W4C3 (R-3m), (11-20) surface, 7.5 Å film
functional: HSE06 hybrid DFT
density of states N(E) averaged over approximately EF ± 0.2 eV: 0.325 states/eV per atom

BaSrMgTaO6 (F-43m), neutral O vacancy, 40-atom cell, from the pure elements
functional: HSE06 hybrid DFT
remark: doubtful: it includes the strain energy of another functional's geometry
energy of formation: -1.82 eV

hexagonal GaP, boron substituting for gallium (B(Ga)), 1 in every 18 substituted
functional: HSE06 hybrid DFT
calculated width of the largest electronic gap close to EF: 2.019 eV
calculated E_LUMO − E_HOMO: 2.019 eV
observed: GaP (P63mc): band gap = 2.19 eV (nanostructure, film, 10 K, photoluminescence excitation)

tetragonal MnV2O4 (No. 141), lead substituting for vanadium (Pb(V)), 1 in every 8 substituted
functional: r2SCAN-L
remark: not the ground state; doubtful: the cells may differ in a second way, such as a distortion that only some of them made, so their differences needn't come from the stated change
density of states N(E) averaged over approximately EF ± 0.4 eV: 0.436 states/eV per atom